Computed values

GGA-PBEsol predicts that CdPt5As (P4/mmm) has a mean atomic volume of 16.1 A^3/atom.

BEEF-vdW predicts that Sn₂CdPbSe₄ (P2/m, #10) ((001) in-plane biaxial strain of +1.6%) (remark: without LO-TO splitting) has a highest phonon wavenumber at q = 0 (without LO–TO splitting) of 142 cm⁻¹.

r²SCAN predicts that Pt₁₀RhIr (C2/m, #12) has a mean atomic volume of 15.1 A^3/atom.

GGA-PBEsol gives Hg₃K₃Rb₃Te₂Se (Imm2, #44) (pressurized to 4 GPa) a mean atomic volume of 29.5 A^3/atom.

r²SCAN gives NbTaIn₂O₈ (P2, #3) ((010) in-plane biaxial strain of -0.75%) a length of lattice vector a of 4.814 Å, a lattice parameter b of 5.844 Å, a unit cell dimension c of 5.123 Å, a calculated density of 7.277 g/cc, a mean nearest-neighbour distance of 1.955 Å and a shortest Ta–X distance (X in the first shell) of 1.893 Å.

PET-OMat-S (machine-learned potential) gives ScRuNiZn (Pmmm) a bulk modulus K of 139 GPa.

MACE-MPA-0+D3(BJ) (machine-learned potential) gives CdI2-type silicon(IV) sulfide (P-3m1, #164) ((0001) in-plane biaxial strain of +1.5%) (remark: without LO-TO splitting) a highest phonon wavenumber at q = 0 (without LO–TO splitting) of 477 cm⁻¹. As measured, unstrained SiS2 (bulk chain structure of edge-sharing tetrahedra, Ibam) has a highest zone-centre phonon of 630 cm⁻¹ (Raman).

r²SCAN gives CdPb₂STe₂ (P-3m1, #164) a mean atomic volume of 29.7 A^3/atom.

PBEsol+D3 gives SnCdCs₂Br₆ (Fm-3m, #225) a mean atomic volume of 34.9 A^3/atom.

GGA-PBEsol gives AlZn₂PdBa (Imm2, #44) (pressurized to 2 GPa) a lowest ω_opt(Γ) (< 0 if imaginary) of 36.81 cm⁻¹.

WC predicts that NbTa₃N₂ (P3m1, #156) (remark: doubtful: it includes the strain energy of another functional's geometry) has a formation energy of -0.94 eV atom⁻¹.

AM05 predicts that Pd₅CoGeSi₂ (Amm2, #38) has a N(E) within ~0.2 eV of E_F of 0.459 states/eV per atom.

r²SCAN predicts that La4AlGa3 (Cm) (-1% biaxial strain in the (001) plane) (remark: without LO-TO splitting) has a highest phonon wavenumber at q = 0 (without LO–TO splitting) of 279 cm⁻¹.

HISS gives MgAg2Sn (P4/mmm) a mean atomic volume of 19.6 A^3/atom.

HISS predicts that WMo2 (P4/mmm) has a N(E) within ~0.2 eV of E_F of 0.354 states/eV per atom.

HSE predicts that AlIn₂As₃ (C222₁, #20) has a theoretical minimum direct energy gap of 1.146 eV.

SevenNet-0 (machine-learned potential) predicts that TiSrGe (P4/nmm, #129) (constrained to the SrMnGe lattice) (remark: without LO-TO splitting) has a highest phonon wavenumber at q = 0 (without LO–TO splitting) of 249 cm⁻¹.

PET-OMAD-S+D3(BJ) (machine-learned potential) gives Sn₃S₂Se₄ (P-3m1, #164) ((0001) in-plane biaxial strain of +4.5%) (remark: doubtful: it relaxed to a cell whose proportions differ from the given one's by over 8%) a mean atomic volume of 22.8 A^3/atom.

r²SCAN predicts that LaAl₂SiSn (P3m1, #156) has a formation energy of -0.38 eV atom⁻¹.

QSGW predicts that α-PbO2-type silicon(IV) oxide has a theoretical band gap E_g of 9.88 eV. Experimentally, SiO2 (quartz, P3121) has a band gap of 9.0 eV (approximate).

GGA-PBEsol predicts that RbCs₃Cl₄ (Cmmm, #65) has a mean atomic volume of 39.6 A^3/atom.

r²SCAN+D3(BJ)-ATM+SOC gives PtMo₂W (P4₂/mmc, #131) a N(E) within ~0.2 eV of E_F of 0.901 states/eV per atom.

AM05 predicts that In₂Ni₃W (P4/mmm, #123) has a theoretical band gap E_g of 0.00 eV.

BEEF-vdW predicts that TeAsBr (P3m1, #156) has a formation energy of -0.32 eV atom⁻¹.

r²SCAN gives HfPdIn2 (P4/mmm) a ρλ perpendicular to the c-axis of 15.89 10⁻¹⁶ Ω m² and a ρ × λ parallel to the c axis of 14.27 10⁻¹⁶ Ω m².

HSE gives Li2GeSSe2 (Cmc21) a formation energy of -0.91 eV atom⁻¹.

HSE predicts that NiMg₂O₃ (Immm, #71) (ε_[100] = -1.5%, uniaxial) has a mean atomic volume of 9.1 A^3/atom.

r²SCAN predicts that ZnCd₅SSe₅ (R3, #146) ((0001) in-plane biaxial strain of +1%) has a lowest ω_opt(Γ) (< 0 if imaginary) of 37.88 cm⁻¹.

TM gives AlGaIn₂P₄ (P3m1, #156) a mean atomic volume of 22.7 A^3/atom.

MACE-MPA-0 (machine-learned potential) gives BiHgRbBr₆ (P312, #149) a Voigt–Reuss–Hill shear modulus of 4.06 GPa, a modulus of elasticity (Hill average) of 10.59 GPa, a C11 of 21.54 GPa, a C12 of 11.05 GPa, a C13 of 6.53 GPa and a C33 of 7.12 GPa.

HSE predicts that Ga₂ScN₃ (Imm2, #44) has a theoretical minimum direct energy gap of 3.797 eV.

r²SCAN gives Ni₅Ta (F-43m, #216) (ε_[111] = -1.2%, uniaxial) (remark: without LO-TO splitting) a highest phonon wavenumber at q = 0 (without LO–TO splitting) of 466 cm⁻¹.